Simulation summary

With LDA, we obtain for Cs2Ge2ICl2Br3 [P1, no. 1] a mean distance from I to its nearest neighbour of 2.797 Å.
Calculations on SnCd2Mg2SiO8 [Imm2, no. 44] with SevenNet-0 (machine-learned potential) yield a shear modulus (Hill average) of 37.95 GPa, a Young's modulus (Hill average) of 103.7 GPa, a highest zone-centre vibration of the computed cell of 731.3 cm⁻¹ and an energy of mixing from Mg4SnSiO8 and Cd4SnSiO8 in the F-43m structure of 32.60 meV/atom.
Calculations on the (010) surface of RbTlTe [Pnma] (7.7 Å film) with HSE06@PBE yield a calculated band gap of 1.60 eV.
Calculations on a neutral oxygen vacancy defect (site 3 of 8) in ZnMgO2 [Cm, no. 8] (32-atom host supercell, chemical potentials taken from the elemental phases) with SevenNet-0 (machine-learned potential) yield a formation energy of 5.47 eV.
Calculations on PtAu [P-6m2] with MACE-MPA-0 (machine-learned potential) yield a volume of 16.8 Å³ per atom.
With GGA-PBEsol, we obtain for a (010)-oriented MoWSi4 surface [Cmmm, no. 65] (11.7 Å slab) a density of states within about 0.2 eV of the Fermi level of 0.445 states/eV per atom.
With GGA-PBE, we obtain for WMoSi2O8 [Immm, no. 71] (remark: doubtful: it includes the strain energy of another functional's geometry) an energy of mixing from MoSiO4 and WSiO4 in the Cmmm structure of -11.37 meV/atom.
Calculations on a neutral sulfur-on-selenium antisite defect (site 5 of 7) in Mo2W2SSe7 [Cm, no. 8] (24-atom host supercell, chemical potentials taken from the elemental phases) with r2SCAN+D3(BJ) (remark: doubtful: it includes the strain energy of another functional's geometry) yield a formation energy of -0.52 eV.
Calculations on SnSiGe2 [Fmm2, no. 42] with GFN1-xTB (tight binding) yield a volume of 19.0 Å³ per atom.
With HSE06@PBE, we obtain for a (10-10)-oriented GaLiS2 surface [P-3m1, no. 164] (9.2 Å slab) an ionization energy of 6.83 eV.
Calculations on a (110)-oriented SnHgTi2 surface [Pmmm, no. 47] (9.7 Å slab) with GGA-PBEsol yield a surface energy of 1.24 J/m².
Calculations on SnTiO4 [I-4m2, no. 119] with r²SCAN yield a shear modulus (Hill average) of 51.32 GPa, a Young's modulus (Hill average) of 141.1 GPa, an energy of mixing from SnO2 and TiO2 in the I41/amd structure of 38.64 meV/atom, a Poisson's ratio (Hill average) of 0.374, a longitudinal speed of sound in a polycrystal of 7.104 km/s and a transverse speed of sound in a polycrystal of 3.185 km/s.
With r²SCAN, we obtain for Ni2MoHfSi8 [P2/m, no. 10] (remark: doubtful: it includes the strain energy of another functional's geometry) a formation energy of -0.23 eV per atom.
Calculations on a (11-20)-oriented ZnHg2Cd2Te5 surface [R3m, no. 160] (6.9 Å slab) with LDA yield an ionization energy of 5.34 eV.
Calculations on PbSn2Ge3Si4 [Pm, no. 6] with GGA-PBE yield a volume of 26.5 Å³ per atom.
With vdW-DF-cx, we obtain for a (010)-oriented SnGeSb2Te5 surface [Cm, no. 8] (6.2 Å slab) an ionization energy of 4.58 eV.
Calculations on the (11-20) surface of Pb2SnS2Se [P3m1] (4.3 Å film) with GGA-PBE yield a surface energy of 0.14 J/m².
Calculations on a gold-for-copper substitution in Al4CuTi [I4/mmm, no. 139] (on 1 of 4 sublattice sites) with MACE-MPA-0 (machine-learned potential) yield a substitution energy of -0.39 eV.
Calculations on a (100)-oriented Ge2Si surface [C2/m, no. 12] (18.0 Å thick hydrogen-passivated film) with GGA-PBE yield an electron affinity of 3.66 eV.
Calculations on a neutral silicon-on-germanium antisite defect in Ge3Si3N8 [R3, no. 146] (28-atom host supercell, chemical potentials taken from the elemental phases) with LAK (remark: doubtful: it includes the strain energy of another functional's geometry) yield a formation energy of -2.78 eV.
Calculations on ZnSiCS [R3m, no. 160] with GGA-PBEsol yield a lattice constant a of 3.300 Å, a lattice constant c of 17.64 Å, a density of 4.119 g/cm³, a mean distance to the nearest neighbour of 2.034 Å and a shortest distance between two atoms of 1.957 Å.
With r²SCAN, we obtain for a neutral hydrogen interstitial defect in Ru2Bi2O7 [I41/amd, no. 141] (44-atom host supercell, chemical potentials taken from the elemental phases) (remark: doubtful) a formation energy of 0.31 eV.
With HSE06@PBE, we obtain for the (11-20) surface of SrMg2Bi2 [P-3m1] (4.8 Å film) an ionization energy of 4.73 eV.
Calculations on Al4NiIr2Ru [Pmmm, no. 47] with PET-OMat-S (machine-learned potential) yield a volume of 13.2 Å³ per atom.
Calculations on a (001)-oriented Ta2HfC3 surface [Immm, no. 71] (19.2 Å slab) with PET-MAD-S 1.6 (machine-learned potential) yield a surface energy of 3.87 J/m².
Calculations on an oxygen-for-nitrogen substitution (site 1 of 2) in Ga2NP [P3m1, no. 156] (on 1 of 8 sublattice sites) with LDA (remark: doubtful: it includes the strain energy of another functional's geometry) yield a substitution energy of -1.79 eV.
Calculations on an aluminum-for-lead substitution in antifluorite PbMg2 (6.25% Al doping) with r²SCAN (remark: doubtful) yield a density of states within about 0.4 eV of the Fermi level of 0.102 states/eV per atom.
With GGA-PBE, we obtain for TiZrSrBaO6 [F-43m, no. 216] (remark: doubtful: it includes the strain energy of another functional's geometry) an energy of mixing from Ba2ZrTiO6 and Sr2ZrTiO6 in the Fm-3m structure of 3.820 meV/atom.
With r²SCAN, we obtain for an aluminum-for-germanium substitution (site 1 of 2) in GeSi2N4 [Pm, no. 6] (on 1 of 4 sublattice sites) (remark: doubtful: the moment doesn't fit the electron count, so bands are partly filled on this k-mesh) a net spin moment of the cell of 0.750 μB and a largest spin moment on one atom of 0.175 μB.
Calculations on a (11-20)-oriented Ti2Hf surface [P-6m2, no. 187] (11.6 Å slab) with PBE+rVV10L yield a density of states within about 0.2 eV of the Fermi level of 1.437 states/eV per atom.
With rev-vdW-DF2, we obtain for a two-dimensional structure of alpha-GeSe [Pnma, no. 62] (N = 2 layers) an ionization energy of 4.70 eV. Measurements on GeSe (orthorhombic layered, Pnma) find an ionisation energy of 5.48 eV (XPS).
With GGA-PBE, we obtain for the (10-10) surface of wurtzite ZnS [P63mc] (6.7 Å film) a surface energy of 0.37 J/m².